DFT results

At the LDA level, SiF4 [No. 15] shows a cell volume per atom of 12.1 Å3/atom. Experiment gives SiF4 (I-43m) a volume of 15.83 Å³/atom (diffraction).
At the r2SCAN+D3(BJ)-ATM level, C4H20Cl6Ir2O6 [No. 2] (+0.8% (001) biaxial strain) (remark: doubtful) shows a direction-averaged hole mass mh (harmonic mean) of 7.531 m_e.
At the rev-vdW-DF2 level, W2TiS5Te [No. 8] (-1% (001) biaxial strain) shows a strain energy Es of 1.428 meV atom⁻¹ and an average in-plane stress (tensile positive) of -1.190 GPa.
At the PBEsol level, Mo2RuNiSi2 [R3m] shows a cell volume per atom of 15.0 Å3/atom.
At the PBEsol level, FeCo2Pt4Ni [No. 10] shows a lattice parameter a of 4.525 angstrom, a cell parameter along the b axis of 2.671 angstrom, a c lattice constant of 8.802 angstrom, a D_calc of 16.15 g/cc, a mean distance to the closest neighbouring atom of 2.623 angstrom and an angle between the a and c axes of the conventional cell of 101.7 degrees.
According to r2SCAN, Rh4Sb4SeS3 [R3] (+3% biaxial strain in the (0001) plane) has a computed minimum direct band gap of 1.257 eV.
According to r2SCAN, Ga3Al2P4Sb [No. 44] has a conduction-band effective mass of 0.22 m_e.
According to TM, Pb2Cr3As2O2 [No. 119] (-3% (001) biaxial strain) has a N(E) within ~0.2 eV of EF of 0.566 states/eV per atom, a spin polarisation near the Fermi level of 36.89 % and a highest spin moment of any atom of 3.120 μB.
According to TASK, Ti4Co3IrAs4 [No. 215] has a strong-absorption edge at α = 10 × 10⁴ cm⁻¹ of 2.275 eV, a power reflection coefficient at 589 nm of 46.94 %, a refractive index n (λ = 589 nm) of 5.347, an imaginary part of the refractive index at 589 nm of 0.159, a refractive index n (λ = 193 nm) of 1.983 and an imaginary part of the refractive index at 193 nm of 2.068.
According to r2SCAN, Mn2CoPt2Ni3 [No. 38] has a cell volume per atom of 12.8 Å3/atom.
At the PBEsol level, Cs3CuGe4 [Pmmn] shows a cell volume per atom of 34.1 Å3/atom.
At the PBEsol level, Zr8Cr [No. 139] (remark: without LO-TO splitting) shows a highest optical phonon frequency at Γ of 199 cm⁻¹.
According to PBEsol, Nb6Cr7 [R-3m] has a N(E) within ~0.4 eV of EF of 1.040 states/eV per atom.
At the rev-vdW-DF2 level, h-BN (-4.5% (0001) biaxial strain) shows a cell volume per atom of 8.1 Å3/atom. Experiment gives unstrained BN (P63/mmc) a volume of 9.04 Å³/atom (diffraction).
According to PBEsol, PtCu5Co4 [No. 156] has a ΔHf of 0.08 eV/atom.
According to MACE-MPA-0 (machine-learned potential), Sr2AuO2I [No. 166] has a lowest zone-center optical phonon frequency (negative if imaginary) of 43.03 cm⁻¹.
According to HSE06, Hf2ZrCo [No. 36] (-1.6% strain applied along the [100] axis) has a N(E) within ~0.2 eV of EF of 0.745 states/eV per atom, a strain energy Es of 2.667 meV atom⁻¹ and a uniaxial normal stress (compression negative) of -2.934 GPa.
According to OFR2, SrPdSn2 [Cmcm] has a N(E) within ~0.2 eV of EF of 0.424 states/eV per atom.
According to r2SCAN, MgCd5Te6 [No. 156] has a D_calc of 5.330 g/cc, a mean distance to the closest neighbouring atom of 2.831 angstrom, a lattice parameter a of 4.626 angstrom, a c lattice constant of 22.73 angstrom and a mean distance between the cadmium site and the 4 closest atoms of 2.841 angstrom.
At the PBEsol+DMFT level, VBr3 [No. 12] (keeping the VCl3 lattice) shows a maximum long-time d-shell magnetic moment in the paramagnetic phase of 2.019 μB and a max. d-shell μ_inst of 2.345 μB.
At the r2SCAN level, HfZrPt2AlBi [I-4] (-1% uniaxial strain along [001]) shows a conduction-band effective mass of 0.69 m_e.
According to HSE06, MgLaIrGe2 [F222] (F222 order) has a computed electronic band gap of 0.00 eV.
At the r2SCAN level, Ti6CSe2 [No. 12] (-3.6% biaxial (001) strain at constant perpendicular cell length) shows a N(E) within ~0.2 eV of EF of 0.573 states/eV per atom, a strain energy Es of 44.12 meV atom⁻¹ and an average in-plane stress (tensile positive) of -14.37 GPa.
At the r2SCAN level, Mg4Ag2Au4InHg [No. 10] shows a cell volume per atom of 18.3 Å3/atom.